## Au4Al3 (Fmmm, orthorhombic)
EAM (force field) results
remark: doubtful: it relaxed to a cell whose proportions differ from the given one's by over 8%
volume: 17.5 Å³/atom

## Fe2CoPd3 (P4/mmm, tetragonal), (110) slab, 3.7 Å thick film
HSE12s results
computed band gap: 0.00 eV

## La4N2O3 (C2/m, monoclinic)
GGA-PBEsol results
volume: 18.8 Å³/atom

## Ga3AlN3P (R3m, rhombohedral)
PET-MAD-S 1.6+D3(BJ) (machine-learned potential) results
bulk modulus: 156 GPa

## ordered Ba0.5Sr0.5La4Mg (I4/mmm, tetragonal)
HSE results
remark: doubtful: it includes the strain energy of another functional's geometry
energy of mixing from SrLa4Mg and BaLa4Mg in the P4/mmm structure: 0.305 meV/atom

## Ba2UMnO6 (Fm-3m)
PBEsol+U+SOC results
remark: doubtful: the moment doesn't fit the electron count, so bands are partly filled on this k-mesh
largest spin moment on one atom: 3.685 μB
largest orbital moment on one atom, in size: 0.891 μB

## VWO5 (P4/n, tetragonal)
r²SCAN results
net magnetic moment: 0.14 μB/atom

## Ca6Pd2Ge (P-62m, hexagonal)
BEEF-vdW results
density of states within about 0.2 eV of the Fermi level: 0.669 states/eV per atom

## ZrPdSb (Pnma, orthorhombic), (001) slab, 15.8 Å thick film
r²SCAN results
surface energy: 1.49 J/m2

## InGeS3, 2D sheet
GGA-PBEsol results
electron affinity: 4.55 eV

## rock-salt GaAs
GFN1-xTB (tight binding) results
volume: 19.6 Å³/atom
lab value: GaAs (F-43m): volume = 22.59 Å³/atom (diffraction)

## CoNi3Cu3 (R3m, rhombohedral)
r²SCAN results
density of states within about 0.2 eV of the Fermi level: 0.860 states/eV per atom
spin polarisation near the Fermi level: -66.57 %
largest spin moment on one atom: 1.946 μB

## Mg6RhAg2 (P-3m1, trigonal), (10-10) slab, 8.0 Å thick film
HSE results
remark: doubtful: it includes the strain energy of another functional's geometry
surface energy: 0.93 J/m2

## YNi4Al (Cmmm, orthorhombic), neutral antisite Al on the Y sublattice (Al_Y), vs. pure elements, 36 atoms/cell
GGA-PBEsol results
formation energy: 1.71 eV

## Y2GaSi2 (P4/mbm, tetragonal), Cu-for-Ga substitution (Cu_Ga), 1/6 substitution
GGA-PBEsol results
density of states within about 0.4 eV of the Fermi level: 0.346 states/eV per atom

## AgCuNiSn (R-3m, rhombohedral)
HSE results
remark: doubtful: it includes the strain energy of another functional's geometry
formation energy: -0.03 eV/atom

## MgZrPtPd (F-43m)
EAM (force field) results
remark: without LO-TO splitting
highest zone-center phonon frequency: 312 cm-1

## Na2UO4 (Pbam), (100) surface, 5.7 Å film
PBEsol+U+D3(BJ) results
electron affinity: 2.64 eV

## TiMnFePt (F-43m, cubic)
PBEsol+DMFT results
largest lasting moment of a d shell in the paramagnet: 3.601 μB
largest instantaneous moment of a d shell: 3.746 μB

## Ti2Nb5Mo (I4/mmm, tetragonal), (100) slab, 4.6 Å thick film
SOGGA results
work function: 4.37 eV

## Hf2Co2In, (100) film, about 7 Å thick (on the ordered crystal's own axes), with Mn for the outermost Co
GGA-PBEsol results
net magnetic moment: 0.69 μB/atom

## Hf3VAl2C2 (P3m1), neutral V vacancy, 32-atom cell, from the pure elements
GGA-PBEsol results
formation energy: 3.93 eV

## CaV2O5 (Pmmn), Se substituting for V, 1 in 8
GGA-PBEsol results
net spin moment of the cell: 1 μB
largest spin moment on one atom: 0.755 μB

## ordered In0.25Al0.75As0.75Sb0.25 (Amm2, orthorhombic), neutral antisite Al on the As sublattice (Al_As) (next to 3 Al and 1 In), vs. pure elements, 32 atoms/cell
OFR2 results
remark: doubtful: it includes the strain energy of another functional's geometry
formation energy: 3.00 eV